Benchmark for BaDy2Te4 (Pnma)

### Volume
| source | value | notes |
|---|---|---|
| r2SCAN | 35.78 Å³/atom | calculated |
| r2SCAN+rVV10 | 35.11 Å³/atom | calculated |
| measured | 35.06 Å³/atom | diffraction |